DFT results

formula, symmetry, system, experiment, functional, result
L12 Fe3Pt, Pm-3m, "+1% biaxial strain in the (111) plane, other dimensions held", -, PBEsol+DMFT, largest screened d-shell local moment in the paramagnetic phase 2.365 Bohr magnetons; largest instantaneous d-shell magnetic moment 2.691 Bohr magnetons
As2BiCd4K4Sb, I4mm, -, -, hybrid DFT (HSE06), volume 30.5 Å3/atom
CoCr, P-6m2, -, -, mBEEF, DOS within ~0.2 eV of EF 1.203 states/eV per atom; average Fermi velocity 3.153 10⁵ m/s; energy relative to the P4/mmm phase 125.1 meV atom⁻¹
Al7Co, Fm-3m, -, -, r2SCAN+rVV10, DOS within ~0.2 eV of EF 0.469 states/eV per atom
LaAu2CdGa2, P-3m1, -, -, PET-OMat-S (machine-learned potential), K0 77 GPa
SnPtS2Se2, Pm, -, -, HSE12s, theoretical E_gap 1.06 eV
Hg2Cd4S3Se3, P3m1, at 1 GPa, -, Stillinger-Weber (force field), volume 25.9 Å3/atom
BaS, P63mc, -, BaS (Fm-3m): volume = 32.58 Å³/atom (diffraction), DFT (PBEsol), volume 37.3 Å3/atom
CoIrNb, P63/mmc, -, -, HSE12, DOS within ~0.2 eV of EF 0.434 states/eV per atom; polycrystalline shear modulus in the Voigt-Reuss-Hill approximation 152.8 GPa; E_Hill 393.5 GPa; C11 539.6 GPa; C12 247.2 GPa; C13 160.2 GPa
double perovskite strontium aluminum tantalate, Fm-3m, -, -, RS-DDH, theoretical E_gap 5.77 eV
C18H4Cl4As4S4, P-1, [001] axis strained uniaxially by +1.5%, -, r2SCAN+D3(BJ), electron effective mass 2.44 m0
Cu6InPt, P-6m2, -, -, DFT (PBEsol), volume 12.9 Å3/atom